Calculated properties

crystal; space group; system; functional; mean atomic volume [Å^3/atom]; measured
orthorhombic ordered Ba0.5Sr0.5Sn0.5Ge0.5; Amm2; -; GGA-PBEsol; 33.0; -
rhombohedral potassium niobate; -; -; LDA; 12.4; KNbO3 (P4mm): volume = 12.98 Å³/atom (diffraction)
cubic Au1 Nb6 Pd1; Pm-3; -; r²SCAN; 17.5; -
MoPd3Zn2; P4/mmm; -; r²SCAN+D3(BJ); 14.0; -
LaIrAs; I41md; -2% biaxial strain in the (100) plane; r²SCAN; 21.8; -
ZrMgSi; P-6m2; -; OFR2; 18.2; -
monoclinic Bi1 Ga1 O3; Cm; -; HSE; 13.2; -
cubic perovskite cesium magnesium chloride; Pm-3m; pressurized to 4 GPa; GGA-PBEsol; 23.2; -
hexagonal Ba1 In1 Ni1; P-6m2; -; PET-OMat-S (machine-learned potential); 29.4; -
tetragonal Al1 Ga2 P3; I-4m2; -; WC; 20.6; -
W2Si; I4/mcm; -; GGA-PBEsol; 14.3; -
hexagonal ordered CaCuAs0.5Sb0.5; P-6m2; -; LDA; 20.4; -
AgCuZnPbTe4; I-4; -; r²SCAN+rVV10; 30.6; -
monoclinic O8 Ta2 W1; Cm; +1.5% isotropic strain within the (001) plane; GGA-PBEsol; 14.1; -
rhombohedral zirconium ditelluride; R-3m; +0.5% isotropic strain within the (0001) plane; r²SCAN+D3(BJ); 32.2; -
orthorhombic Cr1 Hf1 Ti2; Immm; -; MACE-MPA-0 (machine-learned potential); 16.7; -
MgAlInS4; P222; -; vdW-DF; 25.1; -
monoclinic C1 Ge4 Sn3; Pm; -; r²SCAN+SOC; 23.9; -
monoclinic Al1 Hf1 Zr1; Pm; -; r²SCAN+D3(BJ); 20.3; -
KGaPH; P3m1; -; GGA-PBEsol; 19.5; -
trigonal Ag2 Cu2 Mg1 Sr1; P-3m1; -; r²SCAN+SOC; 20.6; -
orthorhombic C2 Co1 Sc1; Amm2; -; r²SCAN+rVV10; 10.3; -
monoclinic Rb2 Te5; C2/m; -; r²SCAN; 40.4; -
cubic ordered Hf0.75Ti0.25RhAs; P-43m; -; PET-OMat-S (machine-learned potential); 18.3; -